barium copper tungsten oxide Ba2CuWO6 (I4/mmm)
functional: r²SCAN+rVV10
largest local moment: 0.68 Bohr magnetons
saturation magnetization: 0.00 T
min(E_non-FM) − E_FM: -33 meV per magnetic atom

CuAu-ordered CuAlSe2
functional: DFT (r2SCAN)
incompressibility: 73 GPa
experiment: CuAlSe2 (chalcopyrite, I-42d): bulk modulus = 84 GPa

Pa-Pt-Sn compound PaPt2Sn2 (P21/m)
functional: DFT (r2SCAN)
ΔE_f: -0.63 eV per atom

potassium iron niobium oxide KFe3Nb4O12 (Im-3)
functional: r²SCAN+U
ΔE_f: -2.40 eV per atom

Cu3Mn2O6 (C2/m)
functional: r²SCAN+rVV10
ΔE_f: -1.33 eV per atom

lithium copper fluoride LiCuF4 (P21/c)
functional: DFT (r2SCAN)
calculated E_g^dir: 1.34 eV

palladium platinum silicide PdPtSi (P4/nmm), no spin
functional: DFT (r2SCAN)
atomic volume: 15.1 Å^3/atom

rubidium iron oxide RbFeO2 (Pna21)
functional: r²SCAN+U+rVV10
crystallographic density D_x: 4.27 g cm⁻³

cadmium manganese oxide CdMn3O4 (Pm-3m)
functional: r²SCAN+U
ΔE_f: -1.77 eV per atom

ThSn2O6 (C2/m)
functional: r²SCANh
magnetization M: 0.00 μ_B/atom

Ni3Ti-type HfPd3
functional: DFT (r2SCAN)
ΔE_f: -0.88 eV per atom
experiment: formation enthalpy = -354 kJ/mol (powder, direct synthesis calorimetry)

Zr3Nb2Ge3B (P63/mcm)
functional: DFT (r2SCAN)
magnetization M: 0.00 μ_B/atom

potassium platinum iridium telluride K2PtIrTe4 (P-3m1)
functional: DFT (r2SCAN)
atomic volume: 28.8 Å^3/atom

manganese iron zinc carbide Mn4Fe3ZnC2 (P4/mmm)
functional: DFT (r2SCAN)
magnetization M: 2.06 μ_B/atom

La2GeI2 (P63/mmc)
functional: hybrid DFT (HSE06)
calculated E_g^dir: 0.98 eV

strontium nickel fluoride SrNiF6 (R-3m)
functional: r²SCAN+rVV10
ΔE_f: -2.79 eV per atom